First-principles data

## BaCuF4 [Cmc21], -3% uniaxial strain along [001]
DFT-PBEsol results
calculated band gap: 0.00 eV

## InGaAl2N4 [P3m1], -2% biaxial strain in the (0001) plane
HSEsol results
calculated band gap: 2.17 eV

## ordered Zr0.75Hf0.25O2 [Amm2, orthorhombic]
DFT-PBE results
calculated band gap: 4.12 eV

## SrCaZr2O6 [Imm2], at 10 GPa
LAK results
calculated band gap: 4.63 eV

## RbAsF6 [R-3]
DFT (r2SCAN) results
calculated band gap: 6.65 eV

## Zr3SrBa2O9 [Cmmm, orthorhombic]
PW91 results
calculated band gap: 3.25 eV

## ordered SnS1.5Se0.5 [P3m1, trigonal]
optB88-vdW results
calculated band gap: 0.58 eV

## ordered HfS1.2Se0.8 [P3m1, trigonal], -2% (0001) biaxial strain
DFT-PBE results
calculated band gap: 0.00 eV
observed: unstrained HfS1.2Se0.8 (alloy, CdI2-type layered hexagonal, P-3m1): band gap 1.66 eV (300 K, optical absorption)

## ordered Hf0.25Zr0.75Se2 [P-4m2, tetragonal]
DFT-PBE results
calculated band gap: 0.38 eV

## Se [P3121]
DFT-PBEsol results
calculated band gap: 0.37 eV
observed: band gap 1.8 eV (298 K)

## GaAl4P5 [I-4m2], +1% biaxial strain in the (001) plane
PW91 results
calculated band gap: 1.53 eV

## ordered Ga0.5Al1.5O3 [R-3, rhombohedral], 50% unlike-species pairs, R-3 ordering
DFT-PBE results
calculated band gap: 4.92 eV
observed: Ga0.5Al1.5O3 (alloy, R-3c): band gap 7.88 eV (film, XPS energy-loss onset)

## AgS [C2/c, monoclinic], -2.4% (001) biaxial strain
DFT (LDA) results
calculated band gap: 0.00 eV

## CdSnCs2I6 [P4/m, tetragonal], (100) biaxial strain, ε_∥ = +1.5%, ε_⊥ = 0
HSE06@PBE results
calculated band gap: 1.21 eV

## ordered W0.5Mo0.5S2 [P-6m2, hexagonal], ε_[11-20] = -1.2%, uniaxial
GW (G₀W₀@PBE) results
calculated band gap: 1.16 eV
observed: unstrained W0.5Mo0.5S2 (alloy, P63/mmc): band gap 1.4 eV (photoluminescence at ambient conditions)

## Ga3In3As4Sb2 [P3m1, trigonal]
revPBE results
calculated band gap: 0.00 eV